Crystal & Symmetry & System & Method & Result & experiment \\
\hline
monoclinic MnScO(AsO$_4$) & C2/c, No. 15 & - & r²SCAN+U & formation enthalpy -2.4 eV atom⁻¹ & - \\
tetragonal NaMnAs & P4/nmm, No. 129 & - & r2SCAN meta-GGA & atomic volume 20 Å³ per atom & volume = 20.87 Å³/atom (diffraction) \\
Tl2AgAuCl4 & Fmmm & - & r2SCAN meta-GGA & crystal density 6.28 g/cc; signed distance to the hull of all other phases (positive above) 34 meV per atom; crystal binding energy relative to isolated atoms 2.78 eV atom⁻¹ & - \\
cubic K2SiH6 & Fm-3m & compare: mixture & RPBE against the same mixture & RPBE energy relative to the mixture of competing phases -27 meV per atom & - \\
Mn8Ni6Si3 & Pm-3m & - & r2SCAN meta-GGA & magnetization M 0.0 μB per atom & - \\
orthorhombic SrTaF$_7$ & Cmcm, No. 63 & - & r2SCAN meta-GGA & magnetization M 0.0 μB per atom & - \\
orthorhombic In$_2$AlP$_3$ & Cmc2$_1$, No. 36 & - & HSEsol & formation enthalpy -0.4 eV atom⁻¹ & - \\
rhombohedral MnFe$_2$O$_4$ & R3m, No. 160 & - & HSE06 hybrid DFT & atomic volume 11 Å³ per atom & MnFe2O4 (Fd-3m): volume = 10.96 Å³/atom (diffraction) \\